At the optB88-vdW level, L10 CoPt (space group P4/mmm) shows a density of states within about 0.2 eV of the Fermi level of 1.151 states/eV per atom, a mean Fermi velocity of 3.795 10⁵ m/s, a spin polarisation near the Fermi level of -63.58 % and a largest spin moment on one atom of 1.838 μB. As measured, CoPt (P4/mmm) has an ordered moment of 1.7 μB (for Co, on a powder).
According to GGA-PBEsol, intermetallic PdAg₂Ga (space group Fmmm, No. 69) has a formation energy of -0.22 eV/atom.
At the PET-MAD-S 1.6 (machine-learned potential) level, the cesium cadmium antimonide CsCdSb (space group P4/nmm, No. 129) shows a volume of 36.8 Å³/atom.
At the GGA-PBEsol level, intermetallic TaWMo₄ (space group Cmmm, No. 65) shows a bulk modulus of 277 GPa.
According to PET-OMAD-S (machine-learned potential), Ba₂BiSbO₆ (space group R3̄, No. 148) (+1% biaxial strain in the (0001) plane) has an energy relative to the unstrained cell of 2.044 meV/atom and a mean in-plane stress, positive in tension of 2.095 GPa.
At the HSE level, GeSi₂ (space group I4₁/amd, No. 141) (at 0.5 GPa) shows a calculated smallest direct gap of 1.075 eV.
At the LDA level, the barium hafnium titanium phosphide Ba₃HfTi₂P₆ (space group C2/m, No. 12) (remark: doubtful: it includes the strain energy of another functional's geometry) shows a formation energy of -1.03 eV/atom.
According to optB88-vdW, Mg4ZnS2Te3 (space group Imm2) (remark: doubtful: it includes the strain energy of another functional's geometry) has a formation energy of -1.08 eV/atom.